NbWIr2 [Pmmm] | DFT-PBEsol | lowest zone-center optical phonon frequency (negative if imaginary): 112.1 cm-1 | e-ph coupling constant: 0.513 | electronic MFP λ_e (T = 300 K): 7.874 nm
NaIrSe2 [R3m], on the lattice of NaIrS2 | PBEsol0 | theoretical E_g: 2.27 eV
ordered Ba0.8Ca0.2Te [R-3m], on the lattice of Ba4SrTe5 | sX-LDA | theoretical E_g^dir: 2.437 eV
ZrNb3C4 [Pm-3m] | DFT-PBEsol (remark: without LO-TO splitting) | highest Γ-point phonon frequency: 657 cm-1
BeAl2Te4 [I-4] | DFT-PBEsol | direction-averaged n(0): 2.903
AgF [P6_3/mmc], +2.4% biaxial strain in the (0001) plane | DFT-PBEsol | density of electronic states g(E) within roughly 0.2 eV on either side of the Fermi level: 0.400 states/eV per atom | mean Fermi velocity ⟨v_F⟩: 1.333 10⁵ m/s | strain-induced change in total energy: 2.634 meV atom⁻¹ | average in-plane stress (tensile positive): 1.164 GPa
MoSiSb [I4mm] | DFT-PBEsol | θ_D from elastic constants: 422.2 K
YLu3Zr2P6 [Amm2] | DFT-PBEsol | density of electronic states g(E) within roughly 0.4 eV on either side of the Fermi level: 0.265 states/eV per atom
rocksaline MgMoN2, +1.6% biaxial strain in the (11-20) plane | PET-OMat-S (machine-learned potential) | lowest zone-center optical phonon frequency (negative if imaginary): 106.0 cm-1 | average κ_L at 300 K: 40.51 W/mK | lattice thermal conductivity perpendicular to the c axis at 300 K: 52.31 W/mK | lattice thermal conductivity in the c direction at 300 K: 16.93 W/mK | mean κ_lat of the monoisotopic crystal at T = 300 K: 47.60 W/mK
Cu3AsSe4 [I-42m], -0.8% uniaxial strain along [001] | DFT-PBEsol (remark: without LO-TO splitting) | highest Γ-point phonon frequency: 224 cm-1
Sc4P3Se [Pm-3m] | DFT-r2SCAN | formation energy per atom: -1.78 eV per atom
Ti2Rh2BiAs [P-4m2] | optB86b-vdW | bulk modulus: 146 GPa
ordered Mg0.2Cd0.8S [R3m], -2.4% biaxial strain in the (11-20) plane | PET-MAD-S 1.6 (machine-learned potential) (remark: without LO-TO splitting) | highest Γ-point phonon frequency: 385 cm-1
NaLiSrBr4 [Cm], at 1 GPa | DFT-r2SCAN (remark: without LO-TO splitting) | highest Γ-point phonon frequency: 296 cm-1
NbAs [I4_1md], -1% biaxial strain in the (110) plane | DFT-r2SCAN | volume: 17.3 Å3/atom [experiment: unstrained NbAs (I41md): volume 17.39 Å³/atom (diffraction)]
LaTiN2 [R-3m] | DFT-PBEsol | C13: 150.2 GPa | C33: 421.1 GPa | C44: 138.1 GPa | direction-averaged Drude plasma frequency: 5.282 eV | in-plane Drude plasma frequency: 5.297 eV | intraband plasma energy for polarisation parallel to the c axis: 5.253 eV
TiTaNi2Si2 [Amm2] | DFT-PBEsol | volume: 13.4 Å3/atom
B20 RuGe | HISS | volume: 13.8 Å3/atom
ZnZrRh [P4/nmm] | vdW-DF3-opt1 | density of electronic states g(E) within roughly 0.4 eV on either side of the Fermi level: 0.603 states/eV per atom
NiAl2 [Fm-3m] | DFT-r2SCAN | density ρ: 4.174 g/cc | mean nearest-neighbour distance: 2.442 Å | cell parameter a: 5.639 Å | average nearest-neighbor distance at the 4-coordinate Al site: 2.442 Å
PtH2Br2 [Cmmm] | DFT (LDA) | formation energy per atom: -0.20 eV per atom
ScZrZn2 [P4/mmm] | DFT-r2SCAN | ρ(300 K): 42.6 μΩ cm
Ta2NbSn3Se6 [P-62m] | MACE-MPA-0 (machine-learned potential) | volume: 24.2 Å3/atom
Sr2CuO3 [Immm], +2.4% biaxial strain in the (001) plane, other dimensions held | HSE12 | lowest zone-center optical phonon frequency (negative if imaginary): 109.8 cm-1